Computed values

Calculations on the (100) facet of FeMn2 [No. 12] (film thickness 8.6 Å) with PBEsol (remark: doubtful) yield a ⟨dNN⟩ of 2.360 angstrom, a geometric slab thickness excluding atomic radii of 7.538 angstrom and a minimum atomic pair distance r_min of 2.316 angstrom.
With r2SCAN, we obtain for a (001) film of PtCu4 (about 7 Å thick, with Ag for the outermost Cu) a density of electronic states g(E) within roughly 0.2 eV on either side of the Fermi level of 0.319 states/eV per atom.
Calculations on neutral V_{N} in C2NOZr4 [No. 166] (32-atom cell, chemical potentials of the pure elements) with r2SCAN+D3(BJ) yield an energy of formation of 3.48 eV.
With r2SCAN, we obtain for Ta2SnO6 [C2/m] a volume per atom of 14.5 Å³/atom. In experiments on Ta2SnO6 (Cc), the volume is 12.85 Å³/atom (diffraction).
With r2SCAN+D3(BJ)-ATM, we obtain for Te_{Se} (next to 2 Ba, 1 Ca and 3 Sr) in BaCaSe4Sr2 [No. 10] (1 in every 16 substituted) a substitutional energy of 0.93 eV.
Calculations on GeSeSnTe [No. 160] with SevenNet-l3i5 (machine-learned potential) (remark: without LO-TO splitting) yield a top zone-centre optical mode of 163 1/cm.
With r2SCAN, we obtain for the (110) facet of PtRh [No. 141] (film thickness 6.8 Å) an E_surf of 2.30 J/m2.
Calculations on neutral V_{Se} (next to 2 Cu, 1 Rh and 1 Se) in Cu2RhSe4 [No. 10] (28-atom host supercell) with HISS yield a density of electronic states g(E) within roughly 0.4 eV on either side of the Fermi level of 0.304 states/eV per atom.